MgY2Zn2Cd2 (P-1), P-1 ordering, 43% unlike pairs by PET-OMat-S (machine-learned potential) → energy of formation -0.29 eV per atom
Sn2PtS6 (P-3m1) by HSE06+D3(BJ) → energy of formation -0.56 eV per atom
Fe3Pd8 (C2/m) by AM05 → density of states within about 0.4 eV of the Fermi level 0.851 states/eV per atom, spin polarisation near the Fermi level -40.47 %, largest spin moment on one atom 3.218 μB
MnPd2In (Fm-3m) by SCAN+rVV10 → density of states within about 0.2 eV of the Fermi level 0.400 states/eV per atom, mean Fermi velocity 8.629 10⁵ m/s, spin polarisation near the Fermi level -16.53 %, largest spin moment on one atom 4.149 μB [observed: ordered moment = 4.3 μB (cubic, for Mn, 4.2 K)]
SnCd3STe3 (P3m1) by PET-OMat-S (machine-learned potential) → shear modulus (Hill average) 10.26 GPa, Young's modulus (Hill average) 27.64 GPa, elastic constant C11 51.79 GPa, elastic constant C12 35.31 GPa, elastic constant C13 16.44 GPa, elastic constant C33 39.53 GPa
Ba2CuO2ClBr (I4mm) by r2SCAN meta-GGA → energy of formation -2.29 eV per atom
C9H8BrNO2 (P-1), under 8 GPa by HSE06+D3 → volume 8.0 Å³ per atom [observed: C9H8BrNO2 (P-1) at ambient pressure: volume = 11.08 Å³/atom (296 K, diffraction)]
Ta2Nb3Ti2 (R-3m) by rVV10 → bulk modulus 158 GPa
Cd4MgHgSe4Te2 (Pmm2), under 3 GPa by HSE06 hybrid DFT → volume 29.0 Å³ per atom
C3H20Cl2N2O5Pt (P-1), under 1 GPa by r2SCAN+rVV10 (remark: doubtful: the cell isn't fully relaxed) → computed smallest direct gap 2.352 eV
W3Mo2Ru5 (P4/mmm) by optB86b-vdW → density of states within about 0.2 eV of the Fermi level 1.000 states/eV per atom
CrNi2Al3 (P4/mmm), +2% biaxial strain parallel to (001) by r2SCAN meta-GGA (remark: not the ground state) → lattice constant a 2.946 Å, lattice constant c 8.703 Å, density 5.505 g/cm³, mean distance to the nearest neighbour 2.520 Å, shortest distance from Cr to its first shell of neighbours 2.615 Å, longest distance from Cr to its first shell of neighbours 2.973 Å
TaNbRu4Co2 (Pmm2) by SevenNet-0 (machine-learned potential) → lowest optical phonon at the zone centre (negative if imaginary) 81.44 cm⁻¹
Al2GaSe3 (C2/m) by rev-vdW-DF2 → energy of formation -0.67 eV per atom
LiLa2O3H (Immm) by DFT (PBEsol) → volume 12.1 Å³ per atom
BeZnSi2As4 (C2) by DFT (PBEsol) → mean electron mass 0.35 electron masses
Lu4Ge3 (I-43d), under 1.5 GPa by TM (remark: doubtful: the average over energy may be far from the value at the Fermi level itself, and can even change the other way) → density of states within about 0.4 eV of the Fermi level 0.344 states/eV per atom
Hf4CoP (P4/mcc), -1.5% strain applied along the [001] axis by r2SCAN meta-GGA → density of states within about 0.4 eV of the Fermi level 0.857 states/eV per atom, uniaxial stress, positive in tension -2.974 GPa
Ga2Al2PSb3 (C2) by HSE06 hybrid DFT → computed band gap 1.44 eV
B2 CuZr, +1.5% strain applied along the [111] axis by MEAM (force field) → energy relative to the unstrained cell 1.959 meV/atom, uniaxial stress, positive in tension 2.376 GPa
GdAgOS (P4/nmm), on the lattice of GdAgOSe by DD-r2SCANH → largest spin moment on one atom 6.946 μB
Pt5GeP (P4/mmm) by r2SCAN+rVV10 → density of states within about 0.2 eV of the Fermi level 0.411 states/eV per atom
4H-ZnS (P63mc), +1% biaxial strain in the (11-20) plane by HSE06 hybrid DFT → volume 20.2 Å³ per atom [observed: unstrained ZnS (4-layer polytype, P63mc): volume = 19.81 Å³/atom (diffraction)]
AuPTe (Cm) by DFT-LDA (remark: doubtful: the k-mesh, or the interpolation on it, may be too coarse) → density of states within about 0.2 eV of the Fermi level 0.311 states/eV per atom